Computed values

crystal & symmetry & case & method & calculated bandgap energy [eV] & lab value \\
\hline
BaNbNO$_2$ & No. 99 & - & DD-r²SCANH & 3.05 & BaNbNO2 (alloy, Pm-3m): band gap = 1.8 eV (optical absorption edge) \\
Cu$_2$TeBr$_6$ & No. 148 & -1.2% [1$\bar{1}$00] uniaxial strain & LDA & 1.40 & - \\
BNbO4 & I-4 & on the lattice of BVO4 & LDA+U & 3.85 & - \\
GeSi$_7$ & No. 215 & +2.4% [111] uniaxial strain & PBEsol & 0.19 & - \\
HfSnSe4 & P2/m & - & r²SCAN+rVV10 & 0.00 & - \\
V$_2$Co$_3$Ni & No. 65 & under an applied pressure of 10 GPa & MS-PBEl & 0.00 & - \\
half-Heusler MgPtSb & - & ε$_{biax}$ = +1% in the (110) plane, all other strains zero & r²SCAN-L & 0.00 & - \\
Sc$_2$Ga$_3$AlN$_6$ & No. 65 & - & LDA & 0.34 & - \\
Ir$_2$Ni$_4$In$_2$BC & No. 139 & - & HISS & 0.00 & - \\
SbN$_2$F$_5$ & No. 71 & - & LDA & 4.17 & - \\
PtB & No. 12 & - & LDA & 0.00 & - \\
MgGeN$_2$ & No. 160 & +0.5% [0001] uniaxial strain & r²SCAN50 & 4.67 & MgGeN2 (Pna21): band gap = 4.28 eV (film, optical transmittance) \\